## CdBi2S4 (C2/m)
LDA results
ΔEf: -0.46 eV atom⁻¹

## α-germanium(II) telluride
r2SCAN+rVV10, corrected for spin-orbit coupling results
ΔEf: -0.04 eV atom⁻¹
experiment: formation enthalpy = -49.5 kJ/mol (powder, 298 K)